## ordered MoSe1.5Te0.5 (P3m1, No. 156), P3m1 ordering, 24% unlike pairs
HSE06@PBE results
theoretical E_gap: 1.00 eV
observed: MoSe1.5Te0.5 (alloy, P63/mmc): optical gap = 1.42 eV (1 layer, photoluminescence peak)

## HfNi2Si2 (I4/mmm, No. 139), [001] axis strained uniaxially by +2%
DFT-r2SCAN results
theoretical E_gap: 0.00 eV

## MnSnTa2O8 (C2/m, No. 12), antiferromagnetic order between adjacent (010) planes
DFT-HSE06 results
theoretical E_gap: 3.09 eV

## HfTaSe4 (P2/m)
DFT-r2SCAN results
theoretical E_gap: 0.00 eV

## ordered Cd0.5Hg0.5S0.5Se0.5 (P3m1, No. 156), [11-20] axis strained uniaxially by -0.75%
WC results
theoretical E_gap: 0.00 eV

## TaMo2WAs6 (Cm, No. 8), uniaxial ε_[010] = +3%, ε_⊥ = 0
DFT-PBEsol results
theoretical E_gap: 0.00 eV

## HfZr2TiO8 (I-4)
DFT-PBE results
theoretical E_gap: 3.34 eV

## Sr2TiSnO6 (I4/m, No. 87)
DFT (LDA) results
theoretical E_gap: 3.05 eV

## PbHgSe2 (P-4m2)
RPBE results
theoretical E_gap: 0.27 eV

## Ba3NBi (P6_3/mmc, No. 194)
PBE+D3(BJ) results
theoretical E_gap: 0.73 eV

## ordered MgSn0.5Ge0.5O3 (R3, No. 146)
HSE06@PBE results
theoretical E_gap: 4.61 eV

## wurtzite manganese mononitride
DFT-r2SCAN results
theoretical E_gap: 0.00 eV